Computed values

ordered Cd0.5Zn0.5S (P-4m2) by PET-MAD-S 1.6+D3(BJ) (machine-learned potential) -> volume 21.9 Å³ per atom
D022 TiAl3 (I4/mmm), [110] axis strained uniaxially by +2% by DFT-PBEsol -> volume 15.8 Å³ per atom
D022 NbNi3 by DFT-PBEsol -> volume 11.9 Å³ per atom; vs experimental value: volume 12.14 Å³/atom (diffraction)
MgZnO2 (P4/mmm), +2.4% biaxial strain in the (110) plane by rigid-ion Morse (force field) -> volume 9.6 Å³ per atom
hexagonal close-packed Na by DFT (LDA) -> volume 33.4 Å³ per atom; vs experimental value: volume 37.81 Å³/atom (5 K, diffraction)
W3Ni (Pm-3m) by TPSS -> volume 14.7 Å³ per atom
CsAu (Pm-3m) by SevenNet-0 (machine-learned potential) -> volume 41.8 Å³ per atom; vs experimental value: volume 38.71 Å³/atom (diffraction)
TiV2B6 (R-3m) by DFT (LDA) -> volume 7.7 Å³ per atom
rock salt BN by GFN1-xTB (tight binding) -> volume 5.5 Å³ per atom; vs experimental value: BN (F-43m): volume 5.91 Å³/atom (diffraction)
SrMg2Sb2 (P-3m1), under biaxial strain of -1% in the (0001) plane by PET-OMat-S+D3(BJ) (machine-learned potential) -> volume 29.0 Å³ per atom; vs experimental value: unstrained SrMg2Sb2 (P-3m1): volume 29.96 Å³/atom (diffraction)
PdS (P4_2/mmc) by PET-OMAD-S (machine-learned potential) -> volume 18.3 Å³ per atom; vs experimental value: PdS (P42/m): volume 17.07 Å³/atom (diffraction)
auricupride (AuCu3) by vdW-DF-cx -> volume 13.0 Å³ per atom; vs experimental value: volume 13.08 Å³/atom (diffraction)
LiBePS4 (I-4) by DFT-PBEsol -> volume 18.7 Å³ per atom
NbRu2Al (P4/mmm) by DFT (LDA) -> volume 14.1 Å³ per atom; vs experimental value: NbRu2Al (Fm-3m): volume 14.43 Å³/atom (diffraction)
ordered Ga0.5Al0.5N (P3m1), under biaxial strain of +2% in the (11-20) plane by DFT-r2SCAN -> volume 11.2 Å³ per atom
Zr2InN (P6_3/mmc) by DFT-r2SCAN -> volume 17.5 Å³ per atom
omega-phase Ti, under biaxial strain of -1.5% in the (0001) plane by MEAM (force field) -> volume 17.4 Å³ per atom; vs experimental value: unstrained Ti (P63/mmc): volume 17.66 Å³/atom (diffraction)
Pb (Fm-3m) by PET-OMAD-S (machine-learned potential) -> volume 30.1 Å³ per atom; vs experimental value: volume 30.33 Å³/atom (diffraction)
Ti3CdC (Pm-3m) by PET-OMat-S (machine-learned potential) -> volume 15.3 Å³ per atom
Hf2TiC2N (P3m1) by DFT-PBEsol -> volume 11.3 Å³ per atom
Zr2TiC3 (P-3m1) by DFT-r2SCAN -> volume 12.1 Å³ per atom
B2 ZrRu, at a pressure of 8 GPa by PET-OMat-S (machine-learned potential) -> volume 16.8 Å³ per atom; vs experimental value: ZrRu (Pm-3m) at ambient pressure: volume 17.21 Å³/atom (diffraction)
tetragonal PbTiO3 (P4mm), at a pressure of 12 GPa by DFT-PBE -> volume 11.9 Å³ per atom; vs experimental value: PbTiO3 (P4mm) at ambient pressure: volume 12.63 Å³/atom (diffraction)
tetragonal BaNi2As2 (I4/mmm) by DFT-PBEsol -> volume 19.3 Å³ per atom